Simulation summary

* Ge3Si3N8 (space group R3, No. 146): PET-OMat-S (machine-learned potential) elastic modulus C44 109.4 GPa, Voigt-Reuss-Hill Poisson ratio ν_VRH 0.263, HV (empirical estimate) 18.48 GPa, polycrystalline longitudinal sound velocity 9.086 km s⁻¹, polycrystalline transverse sound velocity 5.157 km s⁻¹, Debye temperature (elastic) 775.2 K
* Sc4InAl2N7 (space group R3m, No. 160): PET-OMat-S (machine-learned potential) elastic modulus C44 106.2 GPa, Voigt-Reuss-Hill Poisson ratio ν_VRH 0.247, polycrystalline longitudinal sound velocity 8.572 km s⁻¹, polycrystalline transverse sound velocity 4.967 km s⁻¹, Debye temperature (elastic) 741.2 K
* Mn2Rh3Au3 (space group P-4m2, No. 115): MACE-MPA-0 (machine-learned potential) elastic modulus C44 76.31 GPa
* Ga4InAs2Sb3 (space group R3m, No. 160): PET-MAD-S 1.6 (machine-learned potential) elastic modulus C44 26.88 GPa
* Al4PAs3 (space group P3m1, No. 156): GFN1-xTB (tight binding) elastic modulus C44 24.08 GPa, Voigt-Reuss-Hill Poisson ratio ν_VRH 0.307, HV (empirical estimate) 4.542 GPa, polycrystalline longitudinal sound velocity 5.553 km s⁻¹, polycrystalline transverse sound velocity 2.930 km s⁻¹, Debye temperature (elastic) 350.5 K
* B2NP (space group P-6m2): GFN1-xTB (tight binding) (remark: doubtful: it relaxed to a cell whose proportions differ from the given one's by over 8%) elastic modulus C44 3.61 GPa, Voigt-Reuss-Hill Poisson ratio ν_VRH 0.430
* HfCoB (space group P-62m, No. 189): MACE-MPA-0 (machine-learned potential) elastic modulus C44 133.1 GPa
* FeCoNi (space group P3m1, No. 156): PET-OMat-S (machine-learned potential) elastic modulus C44 41.29 GPa
* CdVO2Se (space group P4/mmm, No. 123): PET-OMat-S (machine-learned potential) elastic modulus C44 20.71 GPa, Voigt-Reuss-Hill Poisson ratio ν_VRH 0.290, polycrystalline longitudinal sound velocity 5.312 km s⁻¹, polycrystalline transverse sound velocity 2.887 km s⁻¹, Debye temperature (elastic) 382.8 K
* In4Se3S (space group P3m1): PET-OMat-S+D3(BJ) (machine-learned potential) elastic modulus C44 9.59 GPa, Voigt-Reuss-Hill Poisson ratio ν_VRH 0.277
* ThZn2 (space group P6/mmm, No. 191): PET-MAD-S 1.6 (machine-learned potential) elastic modulus C44 34.79 GPa, Voigt-Reuss-Hill Poisson ratio ν_VRH 0.279, polycrystalline longitudinal sound velocity 3.486 km s⁻¹, polycrystalline transverse sound velocity 1.931 km s⁻¹, Debye temperature (elastic) 230.2 K
* scandium(III) telluride (space group R-3m, No. 166): LDA elastic modulus C44 20.19 GPa, Voigt-Reuss-Hill Poisson ratio ν_VRH 0.239, polycrystalline longitudinal sound velocity 3.489 km s⁻¹, polycrystalline transverse sound velocity 2.043 km s⁻¹, Debye temperature (elastic) 223.7 K
* Al4SbAs3 (space group P-43m, No. 215): PBE elastic modulus C44 47.06 GPa
* NaSc2FeO6 (space group R-3, No. 148): SevenNet-l3i5 (machine-learned potential) elastic modulus C44 24.85 GPa, Voigt-Reuss-Hill Poisson ratio ν_VRH 0.278, polycrystalline longitudinal sound velocity 5.592 km s⁻¹, polycrystalline transverse sound velocity 3.102 km s⁻¹, Debye temperature (elastic) 446.0 K
* fcc platinum: PBE elastic modulus C44 64.06 GPa, Voigt-Reuss-Hill Poisson ratio ν_VRH 0.398, polycrystalline longitudinal sound velocity 3.949 km s⁻¹, polycrystalline transverse sound velocity 1.628 km s⁻¹, Debye temperature (elastic) 219.4 K; vs measured: C44 = 77 GPa (extrapolated to 0 K), Poisson's ratio = 0.397 (fcc, 298 K, annealed), longitudinal speed of sound = 3900 m/s, or 3.9 km/s (298 K), transverse speed of sound = 1730 m/s (293 K), Debye temperature = 240 K (low-temperature value)
* gallium(III) sulfide (space group P-3m1, No. 164), with the lattice vectors of In2S3: PET-OMat-S+D3(BJ) (machine-learned potential) elastic modulus C44 5.91 GPa, Voigt-Reuss-Hill Poisson ratio ν_VRH 0.172
* InGa5NAs5 (space group P3m1, No. 156): PET-OMAD-S (machine-learned potential) elastic modulus C44 30.50 GPa, Voigt-Reuss-Hill Poisson ratio ν_VRH 0.358, HV (empirical estimate) 3.220 GPa, polycrystalline longitudinal sound velocity 4.203 km s⁻¹, polycrystalline transverse sound velocity 1.978 km s⁻¹, Debye temperature (elastic) 237.9 K
* SnGeSe4 (space group P-3m1, No. 164): LDA (remark: doubtful: it relaxed to a cell whose proportions differ from the given one's by over 8%) elastic modulus C44 11.63 GPa, Voigt-Reuss-Hill Poisson ratio ν_VRH 0.358
* zinc metastannate (space group R32, No. 155): MACE-MPA-0 (machine-learned potential) elastic modulus C44 46.28 GPa, Voigt-Reuss-Hill Poisson ratio ν_VRH 0.357, polycrystalline longitudinal sound velocity 5.858 km s⁻¹, polycrystalline transverse sound velocity 2.765 km s⁻¹, Debye temperature (elastic) 406.4 K
* Pb3HfTi2O9 (space group P4mm): SevenNet-0 (machine-learned potential) (remark: doubtful: it relaxed to a cell whose proportions differ from the given one's by over 8%) elastic modulus C44 34.96 GPa
* titanium orthosilicate (space group P-42_1m, No. 113): SevenNet-0 (machine-learned potential) elastic modulus C44 131.6 GPa
* Ga2AlN2Sb (space group P3m1, No. 156): MACE-MPA-0 (machine-learned potential) elastic modulus C44 12.07 GPa, Voigt-Reuss-Hill Poisson ratio ν_VRH 0.309, polycrystalline longitudinal sound velocity 4.447 km s⁻¹, polycrystalline transverse sound velocity 2.339 km s⁻¹, Debye temperature (elastic) 305.5 K
* wurtzite indium nitride (space group P6_3mc, No. 186): GFN1-xTB (tight binding) elastic modulus C44 22.87 GPa, Voigt-Reuss-Hill Poisson ratio ν_VRH 0.335, HV (empirical estimate) 4.313 GPa, polycrystalline longitudinal sound velocity 4.325 km s⁻¹, polycrystalline transverse sound velocity 2.156 km s⁻¹, Debye temperature (elastic) 277.9 K; vs measured: Vickers hardness = 11.2 GPa, Debye temperature = 660 K (298 K); InN (P63mc): C44 = 55 GPa (film, grazing-incidence inelastic x-ray scattering)
* wurtzite magnesium sulfide: PET-OMAD-S (machine-learned potential) elastic modulus C44 16.53 GPa
* B12PbGe (space group P4/mmm, No. 123): PET-MAD-S 1.6 (machine-learned potential) elastic modulus C44 16.57 GPa, Voigt-Reuss-Hill Poisson ratio ν_VRH 0.341
* Y3AlO6 (space group R3, No. 146): MACE-MPA-0 (machine-learned potential) elastic modulus C44 71.06 GPa, Voigt-Reuss-Hill Poisson ratio ν_VRH 0.303, polycrystalline longitudinal sound velocity 6.970 km s⁻¹, polycrystalline transverse sound velocity 3.706 km s⁻¹, Debye temperature (elastic) 524.1 K
* Ni5Li4Ga (space group P4/m, No. 83): PET-OMat-S (machine-learned potential) elastic modulus C44 70.76 GPa
* GaAlSb2 (space group P3m1, No. 156): PBE elastic modulus C44 22.27 GPa, Voigt-Reuss-Hill Poisson ratio ν_VRH 0.249, HV (empirical estimate) 4.276 GPa, polycrystalline longitudinal sound velocity 4.267 km s⁻¹, polycrystalline transverse sound velocity 2.468 km s⁻¹, Debye temperature (elastic) 261.4 K; vs measured: Al0.5Ga0.5Sb (alloy, F-43m): Knoop hardness = 335 kgf/mm² (polycrystal)
* Ga2PSb (space group P-4m2, No. 115): SevenNet-l3i5 (machine-learned potential) elastic modulus C44 36.11 GPa, Voigt-Reuss-Hill Poisson ratio ν_VRH 0.277, HV (empirical estimate) 4.565 GPa, polycrystalline longitudinal sound velocity 4.486 km s⁻¹, polycrystalline transverse sound velocity 2.493 km s⁻¹, Debye temperature (elastic) 282.9 K
* Pt6ZnAl (space group P4/mmm): MACE-MPA-0 (machine-learned potential) elastic modulus C44 102.5 GPa
* α-titanium (space group P6_3/mmc, No. 194): PET-OMat-S (machine-learned potential) elastic modulus C44 48.23 GPa, Voigt-Reuss-Hill Poisson ratio ν_VRH 0.265, polycrystalline longitudinal sound velocity 6.400 km s⁻¹, polycrystalline transverse sound velocity 3.622 km s⁻¹, Debye temperature (elastic) 463.3 K; vs measured: C44 = 46.7 GPa (hcp), Poisson's ratio = 0.35 (298 K), longitudinal speed of sound = 6.16 km/s, transverse speed of sound = 3.125 km/s (polycrystal, 295 K), Debye temperature = 420 K (low-temperature value)
* Sr2MnOsO6 (space group P4/mmm, No. 123): PET-OMat-S (machine-learned potential) elastic modulus C44 70.62 GPa